Crystal	Space group	Case	Method	Result	experiment
Sn₂GeS₂Se₄	Cm	isolated sheet, thickness 1 layer	PBE+D3(BJ)	ΔEf -0.24 eV atom⁻¹	-
L12 FeNi₃	-	-	PBEsol	average volume per atom 10.6 Å^3/atom	volume 11.14 Å³/atom (diffraction)
Tl₆NbAsSe₈	P-43m	-	optB86b-vdW	average volume per atom 30.0 Å^3/atom	-
WMo₃SeTe₇	Pm	isolated sheet, thickness 1 layer	PBE+D3(BJ)	ΔEf -0.18 eV atom⁻¹	-